Simulation summary

r2SCAN+D3(BJ) run on orthorhombic C2H10N2S5 (space group P21212) finished: V/N = 13.2 Å³/atom
GAM run on Cd3AsCl3 (space group Pm) finished: V/N = 34.7 Å³/atom; vs lab value: Cd3AsCl3 (Pnma): volume = 26.93 Å³/atom (diffraction)
DFT-HSE06 run on hexagonal Y2SnC (space group P63/mmc), -1.2% uniaxial strain along [11-20] finished: V/N = 22.2 Å³/atom
DFT-r2SCAN run on rhombohedral In6BAs7 (space group R3m) finished: V/N = 26.5 Å³/atom
DFT-r2SCAN run on tetragonal Pd5PbSb (space group P4/mmm) finished: V/N = 17.9 Å³/atom
DFT-PBEsol run on monoclinic Ge6Se5Te (space group C2/m), -3% uniaxial strain along [100] finished: V/N = 21.9 Å³/atom
DFT-r2SCAN run on orthorhombic NiPdSi2O8 (space group Imm2) finished: V/N = 8.7 Å³/atom
DFT-r2SCAN run on tetragonal URh2Ge2 (space group I4/mmm) finished: V/N = 17.7 Å³/atom
DFT (LDA) run on Li3Mg (space group Fm-3m) finished: V/N = 19.0 Å³/atom
PET-OMAD-S (machine-learned potential) run on tetragonal LuPd4 (space group I4/m) finished: V/N = 16.2 Å³/atom
PET-MAD-S 1.6+D3(BJ) (machine-learned potential) run on orthorhombic Mg2Cd3SSe4 (space group Imm2) finished: V/N = 26.6 Å³/atom
r2SCAN+rVV10 run on tetragonal FeGaAl (space group I4mm), at 4 GPa finished: V/N = 12.1 Å³/atom